First-principles data

r2SCAN+rVV10 run on RbNaI2O6 [Pm] finished: hole mass (harmonic mean over directions) = 0.609 m_e
DFT (r2SCAN) run on Sc2ZnIn [#123] finished: density of states within about 0.2 eV of the Fermi level = 0.671 states/eV per atom, mean Fermi velocity = 3.159 10⁵ m/s
DFT (r2SCAN) run on marcasite ferrous disulfide [#58] finished: lattice constant a = 4.428 Å, lattice constant b = 5.401 Å, lattice constant c = 3.380 Å, density = 4.929 g/cm³, mean distance to the nearest neighbour = 2.213 Å, shortest distance from S to its first shell of neighbours = 2.205 Å; vs experiment: a = 4.447, b = 5.429, c = 3.385 Å (marcasite, single crystal, 160 K, Pnnm setting, single-crystal X-ray diffraction, on the paper's own axes), density 4.8 g/cm³ (marcasite)
DFT (PBEsol) run on Ca3CoC4 [#12] finished: lowest optical phonon at the zone centre (negative if imaginary) = 79.62 cm⁻¹
DFT (PBEsol) run on GeSn2 [#156], uniaxially strained by +1.5% along [0001] finished: volume = 31.1 Å³ per atom
PET-MAD-S 1.6 (machine-learned potential) run on Nb7W [#139] finished: volume = 17.9 Å³ per atom
hybrid DFT (HSE06) run on silver thioaluminate [#156], -2.4% biaxial strain parallel to (11-20) finished: calculated smallest direct gap = 3.119 eV, energy relative to the unstrained cell = 11.59 meV/atom, mean in-plane stress, positive in tension = -4.233 GPa; vs experiment: unstrained AgAlS2 (I-42d): band gap 3.13 eV (single crystal, room-temperature gap)
SevenNet-0 (machine-learned potential) run on ordered GaP0.25As0.25Sb0.5 [#25] finished: volume = 25.8 Å³ per atom
DFT (r2SCAN) run on Au2CdSiSe3Te [#8] finished: formation energy = -0.25 eV per atom
DD-r2SCANH run on ordered Ga0.5Al0.5N [#160] finished: calculated smallest direct gap = 4.477 eV
DFT (PBEsol) run on CdAg5 [#216] finished: lowest optical phonon at the zone centre (negative if imaginary) = -49.39 cm⁻¹
DFT (PBEsol) run on Y4S2TeSeH4 [C2/m], on the lattice of La4S2TeSeH4 finished: static dielectric constant = 28.4
r2SCAN+D3(BJ) run on 1T-tantalum(IV) telluride [#164] finished: lattice constant a = 3.694 Å, lattice constant c = 6.907 Å, density = 8.874 g/cm³, mean distance to the nearest neighbour = 2.788 Å, mean distance from Te to its 3 nearest neighbours = 2.788 Å; vs experiment: TaTe2 (C2/m): density 9.4 g/cm³; TaTe2 (P-3m1): a = 3.7 Å (film, 1 layer, RHEED at room temperature)
HISS+SOC run on AgSn [#63] (remark: doubtful: it relaxed to a cell whose proportions differ from the given one's by over 8%) finished: calculated band gap = 0.00 eV
SevenNet-0 (machine-learned potential) run on ordered GaP0.4As0.6 [#5] finished: bulk modulus = 67 GPa
DFT (PBEsol) run on Ru2Al3 [#139] finished: phonon-limited resistivity at 300 K = 8.8 μΩ cm
DFT (PBEsol) run on MgScPtCu [#216] finished: density of states within about 0.2 eV of the Fermi level = 0.571 states/eV per atom, mean Fermi velocity = 6.133 10⁵ m/s, Drude plasma energy (mean over directions) = 6.078 eV, resistivity times mean free path, ρλ (mean over directions) = 8.902 10⁻¹⁶ Ω m²
MACE-MPA-0 (machine-learned potential) run on BaSnHgO2Cl2 [#8] finished: formation energy = -1.65 eV per atom
mBJ run on Mg4Si3GeN8 [P1] finished: calculated band gap = 5.09 eV
DFT (PBEsol) run on W3Rh [#71] (remark: without LO-TO splitting) finished: highest zone-center phonon = 217 cm⁻¹
DFT (r2SCAN) run on magnesium boronitride [#123], at a pressure of 15 GPa finished: lattice constant a = 2.977 Å, lattice constant c = 7.604 Å, density = 3.098 g/cm³, mean distance to the nearest neighbour = 1.711 Å, shortest distance from Mg to its first shell of neighbours = 1.964 Å, longest distance from Mg to its first shell of neighbours = 2.166 Å; vs experiment: Mg3BN3 (hexagonal, Mg3BN3(I), low-pressure phase, P63/mmc): density 2.39 g/cm³
DFT (PBEsol) run on Tl2Ag2SeTe [P-6m2] finished: formation energy = -0.16 eV per atom
DFT (PBEsol) run on SrAg2Ga2 [I4/mmm] finished: bulk modulus = 64 GPa
optB88-vdW run on WNi2Al3 [#123] finished: volume = 13.1 Å³ per atom
hybrid DFT (HSE06) run on ordered ZnS0.2Se0.8 [#160], -2.4% biaxial strain parallel to (11-20) finished: calculated smallest direct gap = 2.554 eV; vs experiment: ZnS0.2Se0.8 (P63mc): band gap 2.84 eV (nanostructure, UV-vis absorption edge)
DFT (PBEsol) run on InGaAl2Sb3As [Cm] finished: longitudinal speed of sound in a polycrystal = 4.281 km/s, transverse speed of sound in a polycrystal = 2.382 km/s, elastic Debye temperature = 258.0 K
PET-MAD-S 1.6 (machine-learned potential) run on Hf8Rh2AgAu [#139], (110) plane strained biaxially by -3%, remaining dimensions unchanged finished: lowest optical phonon at the zone centre (negative if imaginary) = 55.45 cm⁻¹
TASK run on InGaAlP3 [#25] finished: calculated band gap = 2.43 eV
r2SCAN-L run on germanium(IV) selenide [#166], lattice parameters set to PtSe2 values finished: density of states within about 0.2 eV of the Fermi level = 0.450 states/eV per atom, mean Fermi velocity = 4.295 10⁵ m/s
DFT (r2SCAN) run on cubic double perovskite strontium aluminum tantalate, (110) plane strained biaxially by +3%, remaining dimensions unchanged finished: lowest optical phonon at the zone centre (negative if imaginary) = 52.86 cm⁻¹, mean electronic relative permittivity = 4.009, long-wavelength refractive index (mean over directions) = 2.002
MACE-MPA-0 (machine-learned potential) run on CaZn2GaAl [#22] finished: volume = 19.3 Å³ per atom
GW (G0W0 from HSE06) run on CsRbAgSb [Ama2], +3% biaxial strain in the (001) plane finished: calculated smallest direct gap = 2.059 eV